* BaCaZn2Si2 in P-3m1, no. 164: r2SCAN density 4.243 g/cc, mean distance to the closest neighbouring atom 2.754 Å, cell parameter a 4.276 Å, c 9.003 Å, mean Si-site bond distance (CN = 3) 2.470 Å
* SrCdOTe in P63mc, no. 186: r2SCAN density 5.496 g/cc, mean distance to the closest neighbouring atom 2.396 Å, cell parameter a 4.292 Å, c 13.02 Å, average first-shell bond length around the Cd site 2.125 Å
* Al3GaPAs3 in R3m, no. 160: PBEsol density 3.797 g/cc, mean distance to the closest neighbouring atom 2.420 Å, cell parameter a 3.975 Å, c 38.97 Å, mean Al-site bond distance (CN = 4) 2.439 Å
* Ni5Sb in Cmmm, no. 65: r2SCAN density 9.725 g/cc, mean distance to the closest neighbouring atom 2.496 Å, cell parameter a 3.676 Å, lattice parameter b 10.58 Å, c 3.647 Å, mean Sb-site bond distance (CN = 12) 2.585 Å
* Ag2ZrP2 in P-3m1, no. 164: r2SCAN density 6.631 g/cc, mean distance to the closest neighbouring atom 2.570 Å, cell parameter a 4.003 Å, c 6.656 Å, mean Ag-site bond distance (CN = 4) 2.592 Å
* ScGaAl2N4 in P2/m, no. 10: r2SCAN density 4.986 g/cc, mean distance to the closest neighbouring atom 2.065 Å, cell parameter a 5.124 Å, lattice parameter b 2.988 Å, c 5.173 Å, β angle of the conventional unit cell 109.2 °
* LiYLuF7 in Amm2, no. 38: r2SCAN density 4.082 g/cc, mean distance to the closest neighbouring atom 2.120 Å, cell parameter a 4.250 Å, lattice parameter b 6.890 Å, c 11.22 Å, mean Li-site bond distance (CN = 10) 2.949 Å
* YAgZnAl2 in I4mm: r2SCAN density 5.509 g/cc, mean distance to the closest neighbouring atom 2.654 Å, cell parameter a 4.126 Å, c 11.20 Å, mean Ag-site bond distance (CN = 5) 2.575 Å
* MoAl in Cmcm: r2SCAN density 6.755 g/cc, mean distance to the closest neighbouring atom 2.603 Å, cell parameter a 2.730 Å, lattice parameter b 10.07 Å, c 4.398 Å, mean Al-site bond distance (CN = 2) 2.603 Å
* KCuO in I4/mmm, no. 139: r2SCAN density 3.360 g/cc, mean distance to the closest neighbouring atom 2.112 Å, cell parameter a 9.245 Å, c 5.488 Å, mean K-site bond distance (CN = 4) 2.729 Å; vs experimental value: a = 9.35, c = 5.44 Å (diffraction); KCuO (KAgO type, I-4m2): density = 3.32 g/cm³ (X-ray density)
* TaMo2S2Se4 in P3m1: r²SCAN+rVV10 density 6.878 g/cc, mean distance to the closest neighbouring atom 2.504 Å, cell parameter a 3.341 Å, c 18.80 Å, mean Mo-site bond distance (CN = 6) 2.521 Å
* SiGe in P63/mmc, no. 194: r2SCAN density 4.710 g/cc, mean distance to the closest neighbouring atom 2.610 Å, cell parameter a 3.743 Å, c 5.853 Å, smallest separation between any silicon atom and another atom 2.610 Å
* BeHgZn3S5 in R3m, no. 160: r2SCAN density 4.774 g/cc, mean distance to the closest neighbouring atom 2.285 Å, cell parameter a 3.788 Å, c 47.54 Å, mean Be-site bond distance (CN = 4) 2.231 Å
* Ta4GeSiN2 in P-6m2, no. 187: r2SCAN density 12.90 g/cc, mean distance to the closest neighbouring atom 2.301 Å, cell parameter a 3.247 Å, c 12.02 Å, mean Ta-site bond distance (CN = 3) 2.188 Å
* gadolinium oxide chloride (GdOCl) in P4/nmm, no. 129: PBEsol density 6.696 g/cc, mean distance to the closest neighbouring atom 2.312 Å, cell parameter a 3.990 Å, c 6.502 Å, mean Cl-site bond distance (CN = 8) 2.801 Å; vs experimental value: a = 3.95, c = 6.668 Å (295 K, powder X-ray diffraction)
* RuAuSn4 in P4/mmm, no. 123: r2SCAN density 9.383 g/cc, mean distance to the closest neighbouring atom 2.775 Å, cell parameter a 4.574 Å, c 6.537 Å, mean Ru-site bond distance (CN = 8) 2.756 Å
* Ta3VPt4 in I4/mmm, no. 139: r2SCAN density 18.25 g/cc, mean distance to the closest neighbouring atom 2.772 Å, cell parameter a 5.545 Å, c 8.134 Å, mean nearest-neighbour (NN) distance of vanadium for a coordination number of 12 2.807 Å, mean nearest-neighbour (NN) distance of tantalum for a coordination number of 12 2.807 Å
* FeNiSi2 in P4/mmm, no. 123: r2SCAN density 6.601 g/cc, mean distance to the closest neighbouring atom 2.409 Å, cell parameter a 3.855 Å, c 2.890 Å, mean Ni-site bond distance (CN = 8) 2.409 Å
* Mg3ZnS2Te2 in R3m: HSE06 density 3.536 g/cc, mean distance to the closest neighbouring atom 2.501 Å, cell parameter a 4.230 Å, c 41.61 Å, mean Mg-site bond distance (CN = 4) 2.613 Å
* PtAg3 in Pm-3m, no. 221: r2SCAN density 12.95 g/cc, mean distance to the closest neighbouring atom 2.865 Å, cell parameter a 4.052 Å, mean Pt-site bond distance (CN = 12) 2.865 Å
* sulfurous anhydride (SO2) in Pmc21, no. 26: HSE06+D3 density 2.483 g/cc, mean distance to the closest neighbouring atom 1.499 Å, cell parameter a 4.746 Å, lattice parameter b 4.579 Å, c 7.886 Å, mean S-site bond distance (CN = 3) 1.572 Å; vs experimental value: SO2 (phase not stated): density = 1.928 g/cm³ (82 K)
* B3 aluminium antimonide, +2.4% (110) biaxial strain: r2SCAN density 4.037 g/cc, mean distance to the closest neighbouring atom 2.694 Å, minimum distance from Sb to its nearest neighbors 2.694 Å, longest Sb bond length in the first coordination shell 2.725 Å, out-of-plane strain normal to (110) -1.289 %; vs experimental value: unstrained AlSb (F-43m): density = 4.3 g/cm³
* Ca2La2Al3GaSi4 in Cm: r2SCAN density 3.802 g/cc, mean distance to the closest neighbouring atom 2.677 Å, cell parameter a 19.31 Å, lattice parameter b 4.182 Å, c 7.246 Å, β angle of the conventional unit cell 112.0 °
* Sn in Fmmm: r2SCAN density 7.229 g/cc, mean distance to the closest neighbouring atom 3.277 Å, cell parameter a 3.332 Å, lattice parameter b 5.643 Å, c 5.801 Å, mean Sn-site bond distance (CN = 12) 3.437 Å; vs experimental value: Sn (white, tetragonal, I41/amd): density = 7.31 g/cm³ (298 K)
* SrPAs in Cmcm, no. 63: PBEsol density 4.625 g/cc, mean distance to the closest neighbouring atom 2.757 Å, cell parameter a 4.030 Å, lattice parameter b 17.83 Å, c 3.867 Å, mean P-site bond distance (CN = 8) 2.923 Å
* SrCaSc2P2O2 in Pm, no. 6: HSE06 density 2.852 g/cc, mean distance to the closest neighbouring atom 2.251 Å, cell parameter a 6.020 Å, lattice parameter b 4.407 Å, c 6.838 Å, β angle of the conventional unit cell 90.83 °
* In3BP2Sb2 in Pmm2: r2SCAN density 5.308 g/cc, mean distance to the closest neighbouring atom 2.499 Å, cell parameter a 4.062 Å, lattice parameter b 4.152 Å, c 12.25 Å, mean B-site bond distance (CN = 4) 2.320 Å
* KPS2 in P-3m1, no. 164: HSE06 density 2.640 g/cc, mean distance to the closest neighbouring atom 2.651 Å, cell parameter a 3.659 Å, c 7.281 Å, mean P-site bond distance (CN = 6) 2.487 Å
* BaSr3Zn4In4 in Pm, no. 6: r2SCAN density 5.670 g/cc, mean distance to the closest neighbouring atom 2.973 Å, cell parameter a 8.068 Å, lattice parameter b 4.861 Å, c 8.374 Å, β angle of the conventional unit cell 91.46 °
* MgPbP2 in I-42d, no. 122: r2SCAN density 4.614 g/cc, mean distance to the closest neighbouring atom 2.562 Å, cell parameter a 5.961 Å, c 11.89 Å, mean Pb-site bond distance (CN = 4) 2.615 Å
* Hf3TaC2N2 in Cmmm, no. 65: r2SCAN density 13.62 g/cc, mean distance to the closest neighbouring atom 2.253 Å, cell parameter a 6.433 Å, lattice parameter b 9.046 Å, c 3.218 Å, mean Ta-site bond distance (CN = 6) 2.255 Å
* La4Te2Se2H3F in Cm, no. 8: HSE06 density 6.341 g/cc, mean distance to the closest neighbouring atom 2.663 Å, cell parameter a 18.62 Å, lattice parameter b 4.174 Å, c 7.245 Å, β angle of the conventional unit cell 112.9 °